Computed values

compound & space group & case & theory & remark & result & experiment \\
\hline
MnAu$_4$ & I4/m, #87 & constrained to the TiAu$_4$ lattice & DFT-PBEsol & - & lowest ω$_{opt}$(Γ) (< 0 if imaginary) 66.54 cm-1 & - \\
Si$_7$C & I$\bar{4}$2m, #121 & - & GFN1-xTB (tight binding) & - & atomic volume 18.7 Å³/atom & - \\
Sr$_4$ZrPb$_3$O$_{12}$ & P$\bar{1}$, #2 & - & DFT-r2SCAN & - & theoretical band gap 1.69 eV & - \\
Ag$_2$CuPS$_4$ & I$\bar{4}$, #82 & - & PET-OMAD-S (machine-learned potential) & without LO-TO splitting & top zone-centre optical mode 468 cm-1 & - \\
HfMoN & P4/nmm & - & WC & - & ΔE$_f$ -1.44 eV/atom & - \\
LiLaYC3O9F & P3m1 & - & DFT-r2SCAN & doubtful: two programs disagree under PBEsol & effective mass of electrons 1.70 m_0 & - \\
monoclinic ZrO$_2$ & - & -2.4% [010] uniaxial strain & rigid-ion Morse (force field) & - & atomic volume 11.8 Å³/atom & unstrained ZrO2 (P21/c): volume = 11.88 Å³/atom (diffraction) \\
La2MnO2 & I4/mmm & - & r²SCAN+SOC & not the ground state & magnetization M 0.96 μ_B/atom & - \\
dhcp Pd & P63/mmc & +1.6% uniaxial strain along [11-20], other dimensions held & LAK & - & DOS within ~0.2 eV of E$_F$ 2.352 states/eV per atom; mean Fermi speed 2.083 10⁵ m/s; strain energy 2.235 meV per atom; uniaxial normal stress (compression negative) 2.166 GPa & - \\
RbTlS & P3m1 & - & DFT-HSE06 & - & atomic volume 35.2 Å³/atom & - \\
Au2ZnSnTe4 & I-42m & on the lattice of Ag2ZnSnTe4 & DFT-HSE06 & - & DOS within ~0.2 eV of E$_F$ 0.035 states/eV per atom & - \\
Ga$_3$AlAs$_2$Sb$_2$ & Pmm2, #25 & (100)-plane biaxial strain: +1.6%, cell clamped out of plane & TPSSh & - & theoretical band gap 0.58 eV & - \\
L12 NbRh$_3$ & - & -3% biaxial strain parallel to (110) & DFT-r2SCAN & - & DOS within ~0.2 eV of E$_F$ 0.514 states/eV per atom; mean Fermi speed 5.632 10⁵ m/s; strain energy 49.14 meV per atom; mean in-plane normal stress in the tension-positive convention -18.78 GPa & - \\
SrMgCu$_2$Zn$_2$ & P$\bar{3}$m1, #164 & - & DFT-r2SCAN & without LO-TO splitting & top zone-centre optical mode 258 cm-1 & - \\
ZrCdIn$_2$ & P4/mmm, #123 & - & DFT-PBEsol & doubtful & mean Fermi speed 6.962 10⁵ m/s & - \\
K4TeSe & P4/mmm & - & PET-OMAD-S (machine-learned potential) & - & bulk modulus B$_0$ 15 GPa & - \\